With MS-B86bl, we obtain for InGaS$_{3}$ (space group Cmc2$_{1}$, no. 36) (-1.5% biaxial strain in the (010) plane) a calculated VBM–CBM gap of 2.41 eV. In experiments on unstrained InGaS3 (P61), the band gap is 2.73 eV (imaging spectroscopic ellipsometry).